DFT results

Task: estimate the DFT-PBE result for wurtzite gallium(III) nitride [P6_3mc] (biaxially strained by +2.4% in the (0001) plane).
Answer: lattice parameter a 3.296 angstrom, c lattice constant 5.190 angstrom, density ρ 5.694 g/cm^3, average nearest-neighbor distance 1.981 angstrom, shortest Ga–neighbor distance in the first coordination shell 1.981 angstrom and maximum first-shell Ga–neighbour separation r_max 2.000 angstrom
In experiments on unstrained GaN (P63mc), a = 3.189, c = 5.186 Å (300 K). In experiments on unstrained GaN (wurtzite, P63mc), the density is 6.15 g/cm³.

Q: What does MS2 give for B2 WMo [Pm-3m]?
A: The atomic volume is 15.5 Å3/atom.

Q: What does r²SCAN+D3(BJ) give for WSeTe [P-3m1] (+2% biaxial strain in the (0001) plane, other dimensions held)?
A: The average nearest-neighbor distance is 2.616 angstrom, the shortest Te–neighbor distance in the first coordination shell is 2.720 angstrom and the maximum first-shell Te–neighbour separation r_max is 2.720 angstrom.

Q: What does DFT-r2SCAN give for IrCo3GeSi3 [R3] (at 10 GPa)?
A: The min. optical phonon freq. at Γ (imag. as negative) is 155.5 1/cm.

Q: What does DFT-r2SCAN give for tetragonal PtHg2 [P4/mmm] (uniaxial strain ε = -3% along [110]) (remark: doubtful)?
A: The mean carrier speed at the Fermi energy is 9.489 10⁵ m/s.

Task: estimate the PET-OMAD-S (machine-learned potential) result for TlLaAsCl [R3m].
Answer: atomic volume 31.0 Å3/atom

Task: estimate the DFT-PBEsol result for GeSn5 [P3m1] (-3% uniaxial strain along [0001]).
Answer: strain averaged over the two transverse directions 0.772 %

Task: estimate the DFT-PBEsol result for triclinic silver lead pyrophosphate [P-1] (uniaxial strain ε = -3% along [100]).
Answer: CBM effective mass 1.31 m_0

Q: What does DFT-PBEsol give for orthorhombic Cs2Pt3S2Se2 [Fmm2] (uniaxial strain ε = +3% along [100])?
A: The mh* (harmonic average over directions) is 1.022 m_0, the total energy per atom referenced to zero strain is 3.046 meV/atom and the σ_uniaxial (tensile > 0) is 1.207 GPa.

Q: What does DFT-PBE give for SnSiO4 [Cmmm] (+1.5% biaxial strain in the (001) plane)?
A: The lattice parameter a is 6.423 angstrom, the b-axis lattice constant is 6.603 angstrom, the c lattice constant is 2.951 angstrom, the density ρ is 5.593 g/cm^3, the average nearest-neighbor distance is 1.868 angstrom and the shortest Sn–neighbor distance in the first coordination shell is 2.038 angstrom.

Q: What does MACE-MPA-0 (machine-learned potential) give for cubic SrCa3F8 [Pm-3m] (uniaxial strain ε = +3% along [111])?
A: The atomic volume is 15.0 Å3/atom.

Q: What does PET-OMat-S (machine-learned potential) give for rhombohedral MgNi3O4 [R-3m] (biaxially strained by +1.2% in the (11-20) plane)?
A: The atomic volume is 9.6 Å3/atom.

Task: estimate the PBE+D3(BJ) result for hexagonal In2SeS [P6_3mc].
Answer: atomic volume 27.7 Å3/atom

Task: estimate the DFT-r2SCAN result for monoclinic La2GeSiO7 [Cm].
Answer: formation energy -3.09 eV per atom

Q: What does DFT-PBEsol give for Nb4Pt3P8 [P-4m2] (on the lattice of Nb4Ni3P8)?
A: The N(E) within ~0.4 eV of EF is 0.420 states/eV per atom.

Q: What does PET-MAD-S 1.6+D3(BJ) (machine-learned potential) give for hexagonal tungsten disulphide [P6_3/mmc] (biaxially strained by -2.4% in the (0001) plane) (remark: without LO-TO splitting)?
A: The highest phonon wavenumber at q = 0 (without LO–TO splitting) is 427 1/cm.
When WS2 (P63/mmc) is measured, the highest zone-centre phonon is 438 cm⁻¹ (at 300 K, by infrared reflectance, on a pressed pellet).